compound, symmetry, system, functional, remark, result, experiment
"strained W–6Os (glide component −1%, normal component +1%)", -, -, VASP (PBE) with frozen cores, -, shear modulus 160 GPa; tetragonal shear modulus C′ 165 GPa; Peierls stress 0.0959 GPa, -
tetragonal Na₃NO₄ (sodium orthonitrate), "P-42₁c, no. 114", -, r²SCAN, -, theoretical direct band gap 4.89 eV, -
(010)-oriented orthorhombic ZnK₂O₂ surface, "Ibam, no. 72", -, r²SCAN+rVV10, -, surface energy σ 0.5 J m⁻², -
sulvanite-type Cu3TaSe4, P-43m, -, r²SCAN, -, heat of formation -0.6 eV atom⁻¹, -
cubic NiRbCsF₆, "F-43m, no. 216", -, DD-r²SCANH with spin-orbit coupling, -, theoretical band gap 7.8 eV, -
orthorhombic Mg₂NH, "Pmmn, no. 59", -, r²SCAN, -, heat of formation -0.7 eV atom⁻¹, -
cubic AuBaSi, "P2₁3, no. 198", -, PBEsol, -, volume per atom 26 Å³/atom, -
cubic AlAcO₃, "Pm-3m, no. 221", -, r²SCAN, without LO-TO splitting, highest-frequency Γ mode without LO–TO splitting 591 cm-1, -
tetragonal WAu₂Te₄, "I-42m, no. 121", -, r²SCAN+rVV10, -, heat of formation 0.0 eV atom⁻¹, -
AgCd3Te4, P-43m, -, PBE, -, volume per atom 35 Å³/atom, -
Nb2V2N5, C2/m, -, r²SCAN, -, heat of formation -1.2 eV atom⁻¹, -
(11-20)-oriented hexagonal IrTe surface, "P6₃/mmc, no. 194", -, PBE, -, work function φ 4.4 eV, -
tetragonal CuLaC, "P4₂/mmc, no. 131", compare: mixture, RPBE against the same mixture, -, ΔE_RPBE vs. competing-phase mixture 165 meV per atom, -
delafossite copper indium oxide, -, -, "the study of doping limits (r²SCAN, against HSE06's band edges)", -, p-type dopability limit above the valence band edge -0.42 eV, -
wurtzite beryllium telluride, -, -, HSE06, -, volume per atom 22 Å³/atom, -
Nd4Ni2PbSb3, Pmm2, (001) surface, RPBE, -, DFT (RPBE) adsorption energy for H* -0.22 eV, -
"Li–O in 400 nm of Ga18In18N36, doped to 3e17 cm⁻³", -, -, "HSE06 with charge correction, band edges from PBE+U corrected to HSE06", -, defect energy level relative to the valence band maximum 0.7149 eV, -
tetragonal ThSbCl, "P4/nmm, no. 129", -, r²SCAN+D4, -, mass density 8.00 g cm⁻³; DOS(EF) 0.109 per eV per atom, -
rhombohedral CdLaKTe₃, "R3m, no. 160", -, r²SCAN+rVV10, -, mass density 5.00 g cm⁻³; formation energy ΔEcp relative to the most competing phases 33 meV per atom; crystal binding energy relative to isolated atoms 3.63 eV atom⁻¹, -
monoclinic SrRb₂Br₄, "C2, no. 5", -, r²SCAN, -, theoretical band gap 4.7 eV, -
(111)-oriented tetragonal Sn₂Ni₃Mn₂ surface, "P-4m2, no. 115", -, RPBE, -, DFT (RPBE) adsorption energy for H* -0.52 eV, -
C–Si in Al26Ga10N36, -, -, "HSE06 configuration-coordinate curves (equal parabolas), with PBE+U band edges corrected to HSE06", -, h⁺ capture barrier 0.0390 eV, -
VW, P4/nmm, -, PBE, -, net magnetic moment μ 0.0 μB per atom, -
ZrIrSb, F-43m, -, r²SCAN+D4, -, theoretical band gap 1.7 eV, optical gap = 1.9 eV (diffuse reflectance)
"Si: silicon with 3 B added and 2 Si removed, in charge state −1, structure 6e489c", -, -, our DFT code (PBEsol), -, ΔE vs. initial structure -0.02 eV, -
tetragonal Zn₂CuPd, "P4/mmm, no. 123", -, r²SCAN, -, volume per atom 13 Å³/atom, -
rhombohedral Ni₂Li₂O₃, "R-3m, no. 166", -, r²SCAN, -, net magnetic moment μ 0.0 μB per atom, -
tetragonal SnPbF₈, "I-4, no. 82", -, r²SCAN+rVV10, -, net magnetic moment μ 0.0 μB per atom, -
"WS2 with 20% MoS2, doped with 10^20.6 cm⁻³ Nb, grown at 700 °C with anion share 1", -, -, our DFT code (r²SCAN), -, log₁₀ of the hole density in cm⁻³ 20.60; dopant chemical potential relative to saturation 0.137 eV, -
(210)-oriented cubic OsMgY₂ surface, "Fm-3m, no. 225", -, r²SCAN+rVV10, -, surface energy σ 1.2 J m⁻², -
spinel cadmium indate, -, -, r²SCAN, -, volume per atom 14 Å³/atom, volume = 13.75 Å³/atom (diffraction)
tetragonal ScLaGe, "I4/mmm, no. 139", -, r²SCAN+rVV10, -, highest magnetic moment on any atom 0.26 Bohr magnetons; Js 0.15 T; modulus of the electron spin polarization P(EF) 60 %, -